Calculated properties

Calculations on a two-dimensional crystal of triclinic NbSeSI2 [No. 2] (1-layer-thick film) with optB88-vdW yield a calculated band gap of 1.5 eV. With LAK, we obtain for neutral Ar at an interstitial site in rock-salt PbSe [No. 225] (supercell of 32 atoms) a calculated widest gap near the Fermi level of 1.099 eV and a calculated gap between filled and empty levels of 1.099 eV. When undoped PbSe (Fm-3m) is measured, the band gap is 0.27 eV (approximate). With r2SCAN50, we obtain for vanadium replacing Si in monoclinic Cu2SiS3 (with 25% vanadium) (remark: doubtful) a calculated widest gap near the Fermi level of 3.729 eV and a calculated gap between filled and empty levels of 3.729 eV. When undoped Cu2SiS3 (Cc) is measured, the band gap is 2.56 eV (powder). With optB88-vdW, we obtain for a slab model of the (100) surface of ordered Hf0.5Zr0.5Zn2 (film thickness ca. 8 Å, Miller–Bravais indices {11-20} in the hexagonal parent, Li substitution at the outermost Zn positions) a density of states within about 0.2 eV of the Fermi level of 0.982 states/eV per atom. Calculations on a neutral Ti-site vacancy in triclinic ZrTi2V3C6 [No. 2] (24-atom supercell, referenced to the pure elements) with r²SCAN yield a formation energy of 6.9 eV. Calculations on a monoclinic Mn3ReO6(0 1 0) slab [No. 14] (7.8 Å slab) with GGA-PBEsol (remark: not the ground state; doubtful) yield a work function of 4.2 eV. With r²SCAN, we obtain for an orthorhombic WMo2Si6(0 1 0) slab [No. 69] (7.8 Å slab) a calculated band gap of 0.0 eV. With r²SCAN, we obtain for neutral Rh on the Hf site in hexagonal Hf3Rh2Al3 [No. 189] (supercell of 24 atoms) a mean outward shift of the defect site's first shell of neighbours of -0.129 Å and a largest shift of a host atom of 0.646 Å. Calculations on the (100) surface of BaAl2Te4 [P4/nbm] (4.2 Å film) with r2SCAN+D3(BJ) yield a calculated smallest direct gap of 2.498 eV. Calculations on hexagonal HfCo6Si6 [No. 191] with v2-sregTM yield a density of states within about 0.4 eV of the Fermi level of 0.542 states/eV per atom. Calculations on a rhombohedral CdHg2Zn2Te5(0 1 0) slab [No. 160] (8.9 Å slab) with GGA-PBEsol yield an electron affinity of 4.0 eV. With r2SCAN+D3(BJ)-ATM, we obtain for an orthorhombic Zn2NI(1 0 0) slab [No. 62] (9.5 Å slab) an ionization potential of 5.9 eV.